First-principles data

r²SCAN+D3(BJ) gives MgCdScN (space group P2/m) (superlattice period 3 + 3) a mean density of states in a window of roughly ±0.4 eV centred on E_F of 0.598 states/eV per atom.
HSE06 hybrid DFT gives PdCuTe4 (space group P2/m) a mean density of states in a window of roughly ±0.4 eV centred on E_F of 0.419 states/eV per atom.
DFT (PBEsol) predicts that MgCdTe2 (space group P-6m2) (4 + 4 superlattice) has a mean density of states in a window of roughly ±0.4 eV centred on E_F of 0.169 states/eV per atom.
r²SCAN+D3(BJ) gives silver(II) oxide (space group C2/m) a mean density of states in a window of roughly ±0.4 eV centred on E_F of 0.379 states/eV per atom.
DFT-LDA gives W2IrRh (space group Pmma) (1 + 1 superlattice) a mean density of states in a window of roughly ±0.4 eV centred on E_F of 0.700 states/eV per atom.
vdW-DF-cx gives HfMn2As2 (space group I4/mmm) a mean density of states in a window of roughly ±0.4 eV centred on E_F of 0.815 states/eV per atom.
r2SCAN meta-GGA predicts that Ba2Sr2Hg3Ga (space group Pm) (superlattice period 2 + 2) has a mean density of states in a window of roughly ±0.4 eV centred on E_F of 0.816 states/eV per atom.
DFT (PBEsol) gives CoNiSi2 (space group P21/m) (superlattice period 1 + 1) a mean density of states in a window of roughly ±0.4 eV centred on E_F of 0.380 states/eV per atom.
r2SCAN meta-GGA predicts that NbAl (space group I41/amd) has a mean density of states in a window of roughly ±0.4 eV centred on E_F of 0.338 states/eV per atom.
r²SCAN-L gives HfZrCN (space group P-3m1) (superlattice period 4 + 4) a mean density of states in a window of roughly ±0.4 eV centred on E_F of 0.229 states/eV per atom.
DFT (PBEsol) predicts that UAuSn (space group P63/mmc) has a mean density of states in a window of roughly ±0.4 eV centred on E_F of 1.528 states/eV per atom, a spin polarisation in the vicinity of the Fermi level of 44.85 % and a maximum site-projected spin moment of 2.521 μB. As measured, UAuSn (alloy, P63/mmc) has an ordered moment of 1.1 μB (for U, neutron powder diffraction).
DFT (PBEsol) predicts that HfTiN (space group P2/m) has a mean density of states in a window of roughly ±0.4 eV centred on E_F of 0.642 states/eV per atom.
optB86b-vdW predicts that CdAlPd2 (space group Fm-3m) has a mean density of states in a window of roughly ±0.4 eV centred on E_F of 0.373 states/eV per atom.
DFT (PBEsol) gives Li4ReWS6 (space group R-3) (superlattice period 1 + 1) a mean density of states in a window of roughly ±0.4 eV centred on E_F of 0.480 states/eV per atom.
optB88-vdW gives CaRhO (space group P42/mmc) a mean density of states in a window of roughly ±0.4 eV centred on E_F of 0.676 states/eV per atom.
HSE06 hybrid DFT predicts that NiAs-type SnCu (space group P63/mmc) has a mean density of states in a window of roughly ±0.4 eV centred on E_F of 0.281 states/eV per atom.